{"compound": "HfFe2", "space_group": "Fd-3m", "method": "DFT-PBEsol", "magnetization M [Bohr magnetons per atom]": 1.02, "measured": "saturation moment per atom 0.973 μB (MgCu2 type)"}
{"compound": "PdIr", "space_group": "R-3m, No. 166", "system": "(0001)-plane biaxial strain: +2.4%", "method": "DFT-r2SCAN", "mean carrier speed at the Fermi energy [10⁵ m/s]": 4.152, "E(ε) − E(0) [meV atom⁻¹]": 26.04, "mean in-plane stress σ∥ (positive = tensile) [GPa]": 11.28}
{"compound": "TiRh", "space_group": "P4/mmm, No. 123", "method": "DFT-r2SCAN", "a [Å]": 2.941, "c lattice constant [Å]": 3.413, "ρ_calc [g/cc]": 8.481, "mean nearest-neighbour (NN) spacing [Å]": 2.690, "minimum first-shell distance around Rh [Å]": 2.690, "maximum first-shell Rh–neighbour separation r_max [Å]": 2.941, "measured": "a = 2.951, c = 3.354 Å (diffraction); TiRh (phase not stated): density 8.31 g/cm³"}
{"compound": "Ba3Sr", "space_group": "P63/mmc", "method": "DFT-PBEsol", "a [Å]": 8.622, "c lattice constant [Å]": 7.093, "ρ_calc [g/cc]": 3.634, "mean nearest-neighbour (NN) spacing [Å]": 4.310}
{"compound": "Mg3Al4", "space_group": "C2/m, No. 12", "method": "PET-MAD-S 1.6 (machine-learned potential)", "shear modulus (VRH average) [GPa]": 26.94, "isotropic Young's modulus in the Voigt–Reuss–Hill (VRH) scheme [GPa]": 69.57}
{"compound": "B2 CsCl", "method": "PBE+D3(BJ)", "ν (Hill average)": 0.257, "vL (polycrystal) [km s⁻¹]": 2.765, "S-wave velocity of the polycrystalline material [km s⁻¹]": 1.581, "elastic Debye temperature θD [K]": 159.4, "measured": "Poisson's ratio 0.265 (CsCl type, 286 K, Hill average from single-crystal constants, ultrasonic pulse), longitudinal speed of sound 2.809 km/s (CsCl type, 298 K, Hill average from single-crystal constants, ultrasonic pulse), transverse speed of sound 1.585 km/s (CsCl structure, polycrystal, derived from elastic constants and density, VRH average), Debye temperature 159 K (CsCl structure, 298 K, from elastic constants, from room-temperature elastic constants)"}
{"compound": "AuAgZn6", "space_group": "R-3m", "method": "DFT-PBE", "remark": "doubtful", "density of states within about 0.2 eV of the Fermi energy [states/eV per atom]": 0.220}
{"compound": "WHfO4", "space_group": "Cmmm, No. 65", "system": "8 GPa", "method": "RPBE", "density of states within about 0.2 eV of the Fermi energy [states/eV per atom]": 0.753}
{"compound": "M'-YTaO4", "system": "+1.6% biaxial strain in (001), no Poisson relaxation", "method": "DFT-PBE", "computed minimum direct energy gap [eV]": 4.355, "measured": "unstrained YTaO4 (C2/c): band gap 5.0 eV (transmittance)"}
{"compound": "Mg3SnZr2O9", "space_group": "Cmmm", "system": "at 12 GPa", "method": "DFT-PBEsol", "remark": "doubtful", "direction-averaged hole mass mh (harmonic mean) [m₀]": 1.423}
{"compound": "HfZr3O8", "space_group": "I-42m, No. 121", "system": "(001)-plane biaxial strain: +0.75%", "method": "PET-MAD-S 1.6 (machine-learned potential)", "mean atomic volume [Å^3/atom]": 11.4}
{"compound": "CaCu5-type GdCu5", "system": "[11-20] axis strained uniaxially by -1%", "method": "DFT-PBEsol", "density of states within about 0.2 eV of the Fermi energy [states/eV per atom]": 0.595, "DOS spin polarization near EF [%]": 3.43, "maximum site-projected spin moment [μ_B]": 6.826, "E(ε) − E(0) [meV atom⁻¹]": 0.538, "uniaxial stress (+ tensile, − compressive) [GPa]": -1.065}
{"compound": "La2TiFeO6", "space_group": "Amm2, No. 38", "method": "MACE-MPA-0 (machine-learned potential)", "shear modulus (VRH average) [GPa]": 14.38, "isotropic Young's modulus in the Voigt–Reuss–Hill (VRH) scheme [GPa]": 38.99, "ν (Hill average)": 0.356, "vL (polycrystal) [km s⁻¹]": 4.104, "S-wave velocity of the polycrystalline material [km s⁻¹]": 1.943, "elastic Debye temperature θD [K]": 236.6}
{"compound": "SiO2", "space_group": "Ima2, No. 46", "method": "HSE06@PBE", "computed bandgap energy [eV]": 7.40, "measured": "SiO2 (phase not stated): band gap 9.0 eV (indirect)"}
{"compound": "SrCaAl4Si4", "space_group": "P2/m, No. 10", "system": "(001)-plane biaxial strain: -2%", "method": "DFT-PBE", "remark": "doubtful", "density of states within about 0.2 eV of the Fermi energy [states/eV per atom]": 0.097}
{"compound": "GeSi2N4", "space_group": "Pm, No. 6", "system": "(100)-plane biaxial strain: -1.2%", "method": "DFT-PBE", "maximum first-shell N–neighbour separation r_max [Å]": 1.841, "perpendicular strain ε⊥ along the (100) normal [%]": 0.912}
{"compound": "TaNbC", "space_group": "P2/m, No. 10", "system": "+1% biaxial strain in (001), no Poisson relaxation", "method": "DFT-PBEsol", "mean nearest-neighbour (NN) spacing [Å]": 2.183, "minimum first-shell distance around C [Å]": 2.181, "maximum first-shell C–neighbour separation r_max [Å]": 2.193}
{"compound": "VPtS4", "space_group": "P2/m, No. 10", "method": "PBE+D3(BJ)", "a [Å]": 5.103, "unit cell dimension b [Å]": 3.410, "c lattice constant [Å]": 5.990, "ρ_calc [g/cc]": 5.963, "mean nearest-neighbour (NN) spacing [Å]": 2.377, "β angle of the conventional unit cell [°]": 90.08}
{"compound": "Ba2Bi2O2Se3", "space_group": "C2/m, No. 12", "system": "[010] axis strained uniaxially by -0.75%", "method": "DFT-PBE", "remark": "doubtful: the result may have an error that comes from the set-up or the analysis", "CBM effective mass [m₀]": 0.35}
{"compound": "SrCaNCl", "space_group": "R3m", "system": "+3.6% biaxial strain in the (0001) plane, other dimensions held", "method": "HSE06@PBE", "computed bandgap energy [eV]": 3.04}
{"compound": "LaErPAs", "space_group": "R3m, No. 160", "method": "DFT-PBE", "mean atomic volume [Å^3/atom]": 26.1}
{"compound": "HfSi2O6", "space_group": "C222, No. 21", "system": "12 GPa", "method": "DFT-PBEsol", "computed bandgap energy [eV]": 4.11}
{"compound": "Lu4Mn13C4", "space_group": "Cmmm", "method": "DFT-PBE", "mean atomic volume [Å^3/atom]": 13.6}
{"compound": "MgSnPbBr6", "space_group": "P312, No. 149", "system": "2 GPa", "method": "DFT-PBEsol", "mean high-frequency relative permittivity": 5.495, "mean long-wavelength refractive index": 2.344}